Crystal, Symmetry, System, Method, Remark, Result, experiment
Cd3Zn3S2Te4, Cm, -, r2SCAN+D3(BJ)-ATM, -, CBM effective mass 0.13 mₑ, -
β-MoB, Cmcm, -, hybrid DFT (HSE06), without LO-TO splitting, ω_max(Γ) 700 cm-1, -
SrNiMnZn, R3m, -, hybrid DFT (HSE06), -, theoretical E_gap 0.0 eV, -
Nb₂Pt, I4/mcm, pressurized to 9 GPa, WC, -, N(E) within ~0.2 eV of E_F 0.952 states/eV per atom, -
Ni₄InGe₃, Im3̄m, with the lattice vectors of Ni₄AlGe₃, DFT (PBEsol), -, N(E) within ~0.2 eV of E_F 0.416 states/eV per atom; highest spin magnetic moment among all atomic sites 0.000 Bohr magnetons, -
MgIn₃, Fmmm, -, HSE12, -, N(E) within ~0.4 eV of E_F 0.354 states/eV per atom, -
MnPtNi₂, P4/mmm, -, SevenNet-0 (machine-learned potential), -, E_form -0.2 eV/atom, -
HfTi₃, Cmcm, -, DFT (PBEsol), -, E_form 0.0 eV/atom, -
KLaSn₂O₆, Imm2, -, GW (G₀W₀@PBEsol), -, theoretical E_gap 3.3 eV, -
AlB₃P₄, Cm, under biaxial strain of +0.8% in the (010) plane, AM05, -, theoretical E_gap 0.3 eV, -
LaIrSi3, I4mm, -, hybrid DFT (HSE06), -, E_form -1.0 eV/atom, -
CsMg4PAs2, P4/mmm, -, DFT (r2SCAN), doubtful, CBM effective mass 0.36 mₑ, -
YCuIn, P6₃/mmc, -, MACE-MPA-0 (machine-learned potential), -, volume 22 A^3/atom, -
In₂GaAl₂P₅, I4̄m2, -, PET-MAD-S 1.6 (machine-learned potential), -, min. optical phonon freq. at Γ (imag. as negative) 59.77 cm-1; lattice thermal conductivity (κ_xx + κ_yy + κ_zz)/3 at 300 K 29.67 W/mK; κ_ph(300 K) perpendicular to the c axis 36.12 W/mK; isotropic average of the lattice thermal conductivity tensor at 300 K in the absence of isotopic disorder 29.96 W/mK, -
ZrInGa₂, I4̄m2, -, DFT (r2SCAN), -, "N(E) within ~0.2 eV of E_F 0.262 states/eV per atom; average Fermi velocity 8.101 10⁵ m/s; free-carrier plasma energy averaged over all directions 5.078 eV; ab-plane unscreened plasma frequency 5.228 eV; c-axis Drude plasma frequency 4.762 eV; product of resistivity and electron mean free path, averaged over directions 16.57 10⁻¹⁶ Ω m²", -
Cu3Au-type NbIr₃, -, +2% [110] uniaxial strain, OFR2, -, volume 15 A^3/atom, unstrained NbIr3 (Pm-3m): volume = 14.72 Å³/atom (diffraction)